compound & space group & system & theory & remark & result & experiment \\
\hline
HfZr3O8 & C2/m, monoclinic & -4.5% uniaxial strain along [010] & CHGNet 0.3.0 (machine-learned potential) & - & E(ε) − E(0) 23.96 meV/atom; applied uniaxial stress (σ > 0 for tension) -13.00 GPa & - \\
GeSi7 & Pmm2, orthorhombic & +1.5% shear strain between [100] and [010] & DFT (PBEsol) & - & average distance from each atom to its closest neighbor 2.356 Å; shortest Si nearest-neighbour distance 2.348 Å; longest Si bond length in the first coordination shell 2.395 Å & - \\
hcp Cu & P63/mmc & - & DFT (r2SCAN) & - & electronic density of states near the Fermi level (within about 0.2 eV) 0.308 states/eV per atom; average vF 10.21 10⁵ m/s & - \\
SnBi2Sb2Te7 & P-3m1, trigonal & at 1 GPa & PBE+D3(BJ) & - & dilatation ΔV/V -2.216 % & - \\
KLaTi2O6 & Pmm2 & +1.2% uniaxial strain along [001] & DFT (PBE) & - & lattice parameter a 3.919 Å; b 7.836 Å; cell length c 4.049 Å; density ρ 4.937 g/cc; average distance from each atom to its closest neighbor 2.059 Å; shortest Ti nearest-neighbour distance 1.845 Å & - \\
Ag2CoFeF7 & Ima2, orthorhombic & - & DFT (r2SCAN) & - & largest atomic spin magnetic moment 4.250 μ_B & - \\
Pb2O3 & P21/c & +1.2% uniaxial strain along [100] & DFT (PBE) & - & volume per atom 16 Å³/atom & unstrained Pb2O3 (P21/c): volume 15.28 Å³/atom (diffraction) \\
InGaS2 & - & sheet, +1% biaxial strain in its plane & DFT (PBEsol) & doubtful & hole effective mass mh* harmonically averaged over directions 3.753 m₀ & - \\
NaMgSb & P4/nmm, tetragonal & -3.6% biaxial strain in the (001) plane & SevenNet-l3i5 (machine-learned potential) & without LO-TO splitting & highest optical phonon frequency at Γ 230 1/cm & - \\
SiSn & P3m1, trigonal & +2% biaxial strain in the (11-20) plane, other dimensions held & MACE-MPA-0 (machine-learned potential) & - & E(ε) − E(0) 9.036 meV/atom; mean in-plane normal stress in the tension-positive convention 2.517 GPa & - \\
HfSi6C7 & R3m, rhombohedral & - & DFT (PBE) & - & average electron effective mass 0.98 m₀ & - \\
Ag2NiSn & F-43m, cubic & -1% uniaxial strain along [001] & DFT (PBE) & - & electronic density of states near the Fermi level (within about 0.2 eV) 0.456 states/eV per atom; average vF 7.386 10⁵ m/s; E(ε) − E(0) 0.190 meV/atom; applied uniaxial stress (σ > 0 for tension) -0.196 GPa & - \\
Pb2TiSiO6 & P4/mmm, tetragonal & - & vdW-DF-C09 & - & volume per atom 11 Å³/atom & - \\
MoSSe & - & nanosheet, +3.6% uniaxial strain along a shortest lattice vector & hybrid DFT (HSE06) & - & calculated VBM–CBM gap 1.8 eV & - \\
Fe2PdNiB2 & Fmm2 & - & DFT (PBE) & - & volume per atom 10 Å³/atom & - \\
Cu2GaBS4 & I-4, tetragonal & - & PET-MAD-S 1.6 (machine-learned potential) & - & lowest optical phonon frequency at Γ (imaginary shown as negative) 86.27 1/cm & - \\